Simulation summary

formula, symmetry, theory, V/N [Å^3/atom], measured
As2F7La3Mn2, C2/m, r2SCAN+U, 20.6, -
Be15Cu2Ti2, R-3m, r²SCAN, 9.2, -
Ba2HgO6W, Fm-3m, r²SCAN, 15.1, -
IrF4, Fdd2, r²SCAN, 12.8, -
LaCrMoO6, C2/c, r2SCAN+U, 12.7, -
Cs2O4SiZn, Cm, r²SCAN, 17.1, -
calcium hexafluoroplumbate, Fm-3m, HSE06, 20.1, -
O6Se2Tc, Imm2, r2SCAN+rVV10, 13.1, -
Mg2FeRuO6, R3, r2SCAN+U, 10.4, -
Cs3BiCl6, P21/c, PBE, 41.1, Cs3BiCl6 (C2/c): volume 36.04 Å³/atom (diffraction)
magnesium selenide, P4_2/mnm, r2SCAN+rVV10, 27.1, -
AsBa2Rb2, R-3m, optB86b-vdW, 61.7, -